Ba2LaNbO6 (C2/m)
functional: DFT (PBEsol)
mean atomic volume: 15.8 Å³/atom
lab value: volume 16.10 Å³/atom (diffraction)

monoclinic PtPdSe₂S₂ (C2/m)
functional: r2SCAN+D3(BJ)
density ρ: 6.904 g/cm^3
average nearest-neighbor distance: 2.423 Å
a-axis length: 11.44 Å
length of lattice vector b: 3.582 Å
unit-cell edge length c: 6.233 Å
conventional unit-cell parameter β: 99.37 degrees

tetragonal Mg₅Hf₃ (P4/mmm)
functional: WC
calculated band gap: 0.00 eV

TiCoGe, (10-10)-oriented slab, about 10 Å thick (on the ordered crystal's own axes), with Pd for the outermost Co
functional: vdW-DF-C09
near-Fermi-level density of states (DOS, window half-width ≈ 0.2 eV): 0.866 states/eV per atom

tetragonal Y₃Rh₂Sn (1 0 1) (P4/mmm), 9.7 Å film
functional: HISS
work function Φ: 3.10 eV

tetragonal HgZnTe₂ (1 1 0) (I-42d), 11.1 Å film
functional: r2SCAN+rVV10
E_vac − E_CBM: 3.91 eV

orthorhombic Sr₂Pt₄Ga₃Bi (C222), Li substituting for Ga (LiGa) (4-fold site), 1 in 9
functional: DFT (PBEsol)
a-axis length: 6.049 Å
length of lattice vector b: 6.332 Å
unit-cell edge length c: 10.77 Å
average distance from the impurity site to the 4 nearest atoms: 2.881 Å
relative change in volume per atom: -0.628 %

cubic WRu₁₂ (0 0 1) (Im-3), 3.6 Å film
functional: DFT (r2SCAN)
average nearest-neighbor distance: 2.384 Å
slab thickness between the outermost nuclei: 2.348 Å
min. internuclear distance: 2.342 Å

monoclinic Nb₅Al (C2/m), Sn substituting for Al (SnAl), 1 in 4
functional: DFT (LDA)
near-Fermi-level density of states (DOS, window half-width ≈ 0.4 eV): 0.917 states/eV per atom

trigonal Ni₂H (P-3m1)
functional: PBEsol+DMFT
largest local d moment surviving at long times in the paramagnet: 0.199 μB
largest instantaneous d-shell magnetic moment: 1.013 μB
quasiparticle mass renormalization: 1.899

trigonal Ba₄InGa₃Bi₄ (P3m1)
functional: PET-MAD-S 1.6 (machine-learned potential)
bulk modulus: 34 GPa

cubic ZrAuZn₂ (1 1 0) (F-43m), 4.5 Å film
functional: hybrid DFT (HSE06)
calculated band gap: 0.00 eV

orthorhombic Nb₅Ge (Cmmm)
functional: DFT (PBEsol)
ΔEf: -0.19 eV per atom

triclinic La₂Y₃ScTe₆ (P-1), neutral Sc-on-Y antisite defect (ScY) (site 1 of 2), 36-atom cell, from the pure elements
functional: DFT (r2SCAN)
E_form: 0.70 eV

triclinic In₄Al₄As₅PSb₂ (P1)
functional: HISS
remark: doubtful: it includes the strain energy of another functional's geometry
enthalpy of mixing ΔH_mix from the Cm end members In₂Al₂P₃Sb and In₂Al₂As₃Sb: 1.247 meV per atom

Sc4O (Pm-3m), W substituting for Sc (12-fold site), 1 in 32
functional: DFT (r2SCAN)
a-axis length: 4.526 Å
average distance from the impurity site to the 12 nearest atoms: 3.082 Å
relative change in volume per atom: -1.702 %

tetragonal TaNbRu₅Co (P4/mmm)
functional: DFT (r2SCAN)
near-Fermi-level density of states (DOS, window half-width ≈ 0.4 eV): 1.060 states/eV per atom

tetragonal Ir₈Cu (1 0 0) (I4/mmm), 16.2 Å film
functional: DFT (PBEsol)
calculated band gap: 0.00 eV

monoclinic SrCu₃ (C2/m), Ca substituting for Sr (CaSr) (20-fold site), 1 in 9
functional: r2SCAN+D3(BJ)
near-Fermi-level density of states (DOS, window half-width ≈ 0.4 eV): 0.425 states/eV per atom

Fe5Si (P-3m1), (10-10) surface, 6.8 Å film
functional: DFT (PBEsol)
near-Fermi-level density of states (DOS, window half-width ≈ 0.2 eV): 0.917 states/eV per atom
spin polarization ratio near the Fermi energy: -22.87 %
largest on-site spin moment: 2.574 μB

trigonal Ga₈P₅As₃ (P3m1)
functional: hybrid DFT (HSE06)
calculated largest eigenvalue gap in the neighborhood of the Fermi level: 1.692 eV
calculated occupied-unoccupied gap: 1.692 eV

triclinic CdZn₇SeTe₇ (P1), Bi substituting for Te (BiTe) (site 2 of 7), 1 in 14
functional: SCAN+rVV10
calculated largest eigenvalue gap in the neighborhood of the Fermi level: 0.751 eV
calculated occupied-unoccupied gap: 0.000 eV

tetragonal Ti₄Fe₅Ga (1 0 1) (P4/mmm), 8.6 Å film
functional: r2SCAN+rVV10
remark: doubtful
near-Fermi-level density of states (DOS, window half-width ≈ 0.2 eV): 0.620 states/eV per atom
spin polarization ratio near the Fermi energy: -5.63 %
largest on-site spin moment: 3.019 μB

tetragonal CoPt₅ (P4/mmm)
functional: DFT (r2SCAN)
near-Fermi-level density of states (DOS, window half-width ≈ 0.2 eV): 1.139 states/eV per atom
spin polarization ratio near the Fermi energy: -23.19 %
largest on-site spin moment: 2.199 μB

HfPd4Zn5 (P4/mmm), (110) surface, 8.7 Å film
functional: DFT (PBEsol)
γ_surf: 1.49 J/m²

ZrPtSSe₃, freestanding sheet
functional: DFT (PBEsol)
remark: doubtful
E_vac − E_VBM: 5.38 eV

hexagonal Mg₄IrPdGe₂ (P-6m2), Sn substituting for Ge (SnGe) (next to 3 Ir), 12.5% Sn
functional: DFT (r2SCAN)
near-Fermi-level density of states (DOS, window half-width ≈ 0.4 eV): 0.186 states/eV per atom

tetragonal TiPdNi₂Ge₂ (P4mm), Ga substituting for Ge (GaGe) (next to 4 Ni, 4 Pd and 1 Ti), 1 in 8
functional: DFT (r2SCAN)
a-axis length: 3.658 Å
unit-cell edge length c: 6.227 Å
average distance from the impurity site to the 9 nearest atoms: 2.527 Å
relative change in volume per atom: 0.024 %

Mo2S3Te (P2/m), sheet, 1 layer
functional: SCAN+rVV10
remark: doubtful: it includes the strain energy of another functional's geometry
ΔEf: -0.74 eV per atom

tetragonal Ta₇Mo (1 0 0) (I4/mmm), 6.9 Å film
functional: DFT (PBEsol)
γ_surf: 2.70 J/m²

hexagonal Ag₂V₃S₆Se (10-10) (P-62m), 9.4 Å film
functional: SevenNet-0 (machine-learned potential)
γ_surf: 0.66 J/m²

triclinic CaCu₂Sb₂O₄Se₂ (P-1), As substituting for Se (AsSe), 1 in 8
functional: rVV10
remark: doubtful
energy of substitution: 0.86 eV